{"compound": "CsYIn2Br6", "space_group": "R3", "system": "cell parameters taken from CsLaIn2Br6", "method": "HSE06", "remark": "doubtful: two programs disagree under PBEsol", "theoretical lowest direct band-gap energy E_dir [eV]": 4.262}
{"compound": "wurtzite boron monophosphide", "system": "[11-20] axis strained uniaxially by +2%", "method": "GW (G0W0@HSE06)", "theoretical lowest direct band-gap energy E_dir [eV]": 3.670, "observed": "BP (F-43m): smallest direct gap 4.25 eV (film, photo- and electroreflectance)"}
{"compound": "zinc-blende InP", "space_group": "F-43m", "method": "HSEsol", "theoretical lowest direct band-gap energy E_dir [eV]": 1.458, "observed": "band gap 1.34 eV (298 K)"}
{"compound": "YSc4GaN6", "space_group": "P-3m1", "system": "cell parameters taken from YSc4InN6", "method": "r2SCAN0", "theoretical lowest direct band-gap energy E_dir [eV]": 3.237}
{"compound": "Ba2Ag2SeTeF2", "space_group": "P4mm", "system": "+1.5% equibiaxial strain in (100)", "method": "HSE06", "theoretical lowest direct band-gap energy E_dir [eV]": 2.064, "strain energy per atom [meV/atom]": 2.835, "mean in-plane stress σ∥ (positive = tensile) [GPa]": 1.240}
{"compound": "RuAl2", "space_group": "Fddd", "system": "+0.5% biaxial strain in the (100) plane", "method": "HSE06", "theoretical lowest direct band-gap energy E_dir [eV]": 1.721, "strain energy per atom [meV/atom]": 0.894, "mean in-plane stress σ∥ (positive = tensile) [GPa]": 2.082}
{"compound": "disodium selenate", "space_group": "I-42m", "method": "HSE06", "theoretical lowest direct band-gap energy E_dir [eV]": 6.034}
{"compound": "Be2SSe", "space_group": "I-42d", "method": "DD-RSH-CAM", "theoretical lowest direct band-gap energy E_dir [eV]": 4.155}
{"compound": "BeCu2Cl4", "space_group": "I-42m", "method": "HSE06", "theoretical lowest direct band-gap energy E_dir [eV]": 3.957}
{"compound": "LiBaP", "space_group": "P4/nmm", "method": "PBEsol", "remark": "doubtful: the gap is so narrow that the bands may be crossed or inverted", "theoretical lowest direct band-gap energy E_dir [eV]": 0.063}
{"compound": "fluorite-type strontium dichloride", "system": "[110] axis strained uniaxially by -2.4%", "method": "GW (G0W0@r2SCAN)", "theoretical lowest direct band-gap energy E_dir [eV]": 8.222, "observed": "unstrained SrCl2 (Fm-3m): band gap 7.5 eV"}
{"compound": "barium hydride nitride", "space_group": "P-3m1", "method": "DD-r2SCANH", "theoretical lowest direct band-gap energy E_dir [eV]": 2.639}
{"compound": "Ba3Bi2O5Se", "space_group": "P4/mmm", "method": "r2SCAN", "theoretical lowest direct band-gap energy E_dir [eV]": 0.672}
{"compound": "InAl2P2As", "space_group": "P3m1", "method": "B1WC", "theoretical lowest direct band-gap energy E_dir [eV]": 1.972}
{"compound": "Na2CdSnS4", "space_group": "I-4", "system": "strained +2.25% in shear between [110] and [001]", "method": "WC", "theoretical lowest direct band-gap energy E_dir [eV]": 1.883}
{"compound": "SrTiCl6", "space_group": "R-3m", "method": "r2SCAN", "theoretical lowest direct band-gap energy E_dir [eV]": 2.527}
{"compound": "AlBN2", "space_group": "Pmc2_1", "system": "-0.5% equibiaxial strain in (001)", "method": "GLLB-SC", "theoretical lowest direct band-gap energy E_dir [eV]": 7.050}
{"compound": "TiSi3C4", "space_group": "Amm2", "system": "+2.25% strain along the [010] axis, no transverse cell relaxation", "method": "LDA", "theoretical lowest direct band-gap energy E_dir [eV]": 1.478}
{"compound": "MnRe3Ga4Si4", "space_group": "I4mm", "system": "+1.5% uniaxial strain along [110]", "method": "HSE06", "theoretical lowest direct band-gap energy E_dir [eV]": 1.153}
{"compound": "MgCd3SSe3", "space_group": "R3m", "system": "+2% equibiaxial strain in (0001)", "method": "TASK", "theoretical lowest direct band-gap energy E_dir [eV]": 2.379}
{"compound": "InGa7Se6S2", "space_group": "P3m1", "system": "+2% strain along the [11-20] axis, no transverse cell relaxation", "method": "HSEsol+SOC", "theoretical lowest direct band-gap energy E_dir [eV]": 1.444}
{"compound": "delafossite copper(I) aluminate", "space_group": "R-3m", "system": "[11-20] axis strained uniaxially by -0.8%", "method": "DD-RSH-CAM", "theoretical lowest direct band-gap energy E_dir [eV]": 5.280}
{"compound": "BaSrS2O8", "space_group": "R-3", "method": "PBEsol", "theoretical lowest direct band-gap energy E_dir [eV]": 5.938}
{"compound": "YAlN2", "space_group": "P3m1", "method": "HSE06@PBE", "theoretical lowest direct band-gap energy E_dir [eV]": 3.591}